Computed values

Calculations on a nanosheet of WSTe with DFT-PBEsol yield a lattice parameter a of 3.317 angstrom, an average nearest-neighbor distance of 2.514 angstrom and a distance between the outermost atomic planes of 3.386 angstrom.

With DFT-PBE, we obtain for TiHfCN [P4/mmm] a lattice parameter a of 3.138 angstrom, a length of lattice vector c of 4.503 angstrom, a density ρ of 9.452 g/cm³, an average nearest-neighbor distance of 2.219 angstrom, a shortest Ti–neighbor distance in the first coordination shell of 2.219 angstrom and a longest Ti bond length in the first coordination shell of 2.252 angstrom.

When SrSnO3 (perovskite, Pnma) is measured, a = 4.03 Å (on the paper's own axes). When unstrained SrSnO3 (orthorhombic, Pnma) is measured, the density is 6.56 g/cm³ (powder, X-ray density). Calculations on perovskite SrSnO3 [Pnma] (-1% uniaxial strain along [010]) with DFT-PBE yield a lattice parameter a of 5.827 angstrom, a length of lattice vector b of 8.099 angstrom, a length of lattice vector c of 5.795 angstrom, a density ρ of 6.177 g/cm³, an average nearest-neighbor distance of 2.172 angstrom and a shortest Sr–neighbor distance in the first coordination shell of 2.510 angstrom.

Measurements on BaSb2O6 (P-31m) find a = 5.304, c = 5.76 Å (294 K, diffraction). Calculations on BaSb2O6 [P-31m] with DFT-PBE yield a lattice parameter a of 5.390 angstrom, a length of lattice vector c of 5.841 angstrom, a density ρ of 5.387 g/cm³, an average nearest-neighbor distance of 2.105 angstrom, a shortest Ba–neighbor distance in the first coordination shell of 2.734 angstrom and a longest Ba bond length in the first coordination shell of 2.734 angstrom.

With DFT (LDA), we obtain for Mo3Mn3Sn2 [Pm] a lattice parameter a of 5.335 angstrom, a length of lattice vector b of 4.283 angstrom, a length of lattice vector c of 5.385 angstrom, a density ρ of 9.972 g/cm³, an average nearest-neighbor distance of 2.487 angstrom and a conventional unit cell angle β of 110.9 degrees.

Calculations on ZrPtS4 [P2/c] (at 4 GPa) with PBE+D3(BJ) yield a lattice parameter a of 5.384 angstrom, a length of lattice vector b of 6.777 angstrom, a length of lattice vector c of 6.070 angstrom, a density ρ of 6.217 g/cm³, an average nearest-neighbor distance of 2.429 angstrom and a shortest S–neighbor distance in the first coordination shell of 2.388 angstrom.

Calculations on NbTiMoN3 [Amm2] (+0.8% biaxial strain in the (001) plane) with DFT (r2SCAN) yield a lattice parameter a of 2.828 angstrom, a length of lattice vector b of 2.933 angstrom, a length of lattice vector c of 14.93 angstrom, a density ρ of 7.477 g/cm³, an average nearest-neighbor distance of 2.175 angstrom and a shortest Nb–neighbor distance in the first coordination shell of 2.186 angstrom.

Calculations on ordered In0.25Ga0.5Al0.25P [Amm2] (-2% biaxial strain in the (100) plane) with DFT-PBEsol yield a lattice parameter a of 3.979 angstrom, a length of lattice vector b of 7.691 angstrom, a length of lattice vector c of 10.92 angstrom, a density ρ of 4.027 g/cm³, an average nearest-neighbor distance of 2.352 angstrom and a shortest Al–neighbor distance in the first coordination shell of 2.347 angstrom.

Calculations on TiW [Cmmm] with DFT (LDA) yield a lattice parameter a of 3.117 angstrom, a length of lattice vector b of 4.509 angstrom, a length of lattice vector c of 4.348 angstrom, a density ρ of 12.60 g/cm³ and an average nearest-neighbor distance of 2.675 angstrom.

With DFT-PBEsol, we obtain for Ga2AlAs3 [Imm2] (+3% uniaxial strain along [010]) a lattice parameter a of 4.025 angstrom, a length of lattice vector b of 12.43 angstrom, a length of lattice vector c of 5.599 angstrom, a density ρ of 4.639 g/cm³, an average nearest-neighbor distance of 2.464 angstrom and a shortest As–neighbor distance in the first coordination shell of 2.459 angstrom.

Calculations on Sc2InAlN4 [R-3m] (-1% uniaxial strain along [0001]) with DFT-PBEsol yield a lattice parameter a of 3.151 angstrom, a length of lattice vector c of 30.06 angstrom, a density ρ of 5.546 g/cm³, an average nearest-neighbor distance of 2.186 angstrom, a shortest Sc–neighbor distance in the first coordination shell of 2.203 angstrom and a longest Sc bond length in the first coordination shell of 2.225 angstrom.

Calculations on InGaPSb [Pmm2] with DFT-PBE yield a lattice parameter a of 4.253 angstrom, a length of lattice vector b of 4.313 angstrom, a length of lattice vector c of 6.130 angstrom, a density ρ of 4.980 g/cm³ and an average nearest-neighbor distance of 2.559 angstrom.

Experimentally, BiNbO4 (phase not stated) at ambient pressure has a density of 7.297 g/cm³ (from XRD lattice parameters). With DFT-PBE, we obtain for BiNbO4 [I-4m2] (at 5 GPa) a lattice parameter a of 3.965 angstrom, a length of lattice vector c of 11.88 angstrom, a density ρ of 6.508 g/cm³ and an average nearest-neighbor distance of 2.032 angstrom.

With DFT-PBEsol, we obtain for MgAgCu [Imma] a lattice parameter a of 4.970 angstrom, a length of lattice vector b of 5.457 angstrom, a length of lattice vector c of 7.219 angstrom, a density ρ of 6.640 g/cm³ and an average nearest-neighbor distance of 2.667 angstrom.

Calculations on Zr2SiPb [Pmn21] with DFT-PBEsol yield a lattice parameter a of 3.953 angstrom, a length of lattice vector b of 7.403 angstrom, a length of lattice vector c of 5.663 angstrom, a density ρ of 8.371 g/cm³, an average nearest-neighbor distance of 2.744 angstrom and a shortest Si–neighbor distance in the first coordination shell of 2.702 angstrom.

With rVV10, we obtain for NbMoTe4 [P-6m2] (-3% uniaxial strain along [11-20]) a lattice parameter a of 3.681 angstrom, a length of lattice vector c of 14.07 angstrom, a density ρ of 7.166 g/cm³, an average nearest-neighbor distance of 2.791 angstrom, a shortest Nb–neighbor distance in the first coordination shell of 2.818 angstrom and a longest Nb bond length in the first coordination shell of 2.838 angstrom.

Measurements on TiCu (amorphous) at ambient pressure find a density of 6.25 g/cm³. Measurements on TiCu (γ, B11, P4/nmm) at ambient pressure find a = 3.12, c = 5.9 Å. With DFT-PBE, we obtain for gamma-TiCu [P4/nmm] (at 1.5 GPa) a lattice parameter a of 3.111 angstrom, a length of lattice vector c of 5.905 angstrom, a density ρ of 6.475 g/cm³, an average nearest-neighbor distance of 2.596 angstrom, a shortest Ti–neighbor distance in the first coordination shell of 2.635 angstrom and a longest Ti bond length in the first coordination shell of 3.150 angstrom.

As measured, In6PtGe2O9 (Fm-3m) has a = 10.06 Å (single crystal, diffraction). Calculations on In6PtGe2O9 [Fm-3m] with DFT-PBE yield a lattice parameter a of 10.22 angstrom, a density ρ of 7.290 g/cm³, an average nearest-neighbor distance of 2.055 angstrom, a shortest O–neighbor distance in the first coordination shell of 1.780 angstrom and a longest O bond length in the first coordination shell of 2.647 angstrom.

Calculations on CuBiO2 [Immm] with DFT (r2SCAN) yield a lattice parameter a of 3.992 angstrom, a length of lattice vector b of 5.920 angstrom, a length of lattice vector c of 11.19 angstrom, a density ρ of 7.649 g/cm³, an average nearest-neighbor distance of 1.916 angstrom and a shortest O–neighbor distance in the first coordination shell of 1.824 angstrom.

Calculations on Sr3HfTi2O9 [P-3m1] with DFT (r2SCAN) yield a lattice parameter a of 5.621 angstrom, a length of lattice vector c of 6.897 angstrom, a density ρ of 5.994 g/cm³ and an average nearest-neighbor distance of 2.125 angstrom.

Calculations on PtNi3Ga4 [R3] (+1.5% biaxial strain in the (0001) plane) with DFT-PBE yield a lattice parameter a of 6.819 angstrom, a length of lattice vector c of 8.146 angstrom, a density ρ of 9.871 g/cm³, an average nearest-neighbor distance of 2.456 angstrom, a shortest Ni–neighbor distance in the first coordination shell of 2.442 angstrom and a longest Ni bond length in the first coordination shell of 3.015 angstrom.

Calculations on InBNSb [R3m] with DFT-PBEsol yield a lattice parameter a of 3.617 angstrom, a length of lattice vector c of 18.10 angstrom, a density ρ of 6.351 g/cm³, an average nearest-neighbor distance of 1.885 angstrom, a shortest N–neighbor distance in the first coordination shell of 1.514 angstrom and a longest N bond length in the first coordination shell of 1.514 angstrom.

With DFT-PBE, we obtain for ordered Hf0.75Zr0.25O2 [P-4m2] a lattice parameter a of 3.607 angstrom, a length of lattice vector c of 10.47 angstrom, a density ρ of 9.197 g/cm³, an average nearest-neighbor distance of 2.079 angstrom, a shortest O–neighbor distance in the first coordination shell of 2.078 angstrom and a longest O bond length in the first coordination shell of 2.080 angstrom.

Calculations on Ti2VCN2 [P-3m1] with DFT-PBE (remark: doubtful) yield a lattice parameter a of 2.994 angstrom, a length of lattice vector c of 7.325 angstrom, a density ρ of 5.453 g/cm³ and an average nearest-neighbor distance of 2.109 angstrom.